Simulation summary

sapphire (aluminum oxide) by rev-vdW-DF2 -> lattice parameter along the a axis 4.792 Å, c lattice constant 13.059 Å; vs experiment: a = 4.758 Å (sapphire)
spinel magnesium chromite by LAK (remark: in its own antiferromagnetic order) -> net spin moment 0.0 Bohr magnetons per atom
TbN in Fm-3m by PBE+D3 -> average volume per atom 15 Å³/atom; vs experiment: volume 15.01 Å³/atom (diffraction)
InZr$_2$C MAX phase in P6$_3$/mmc by r²SCAN -> binding energy per atom relative to free atoms 6.18 eV per atom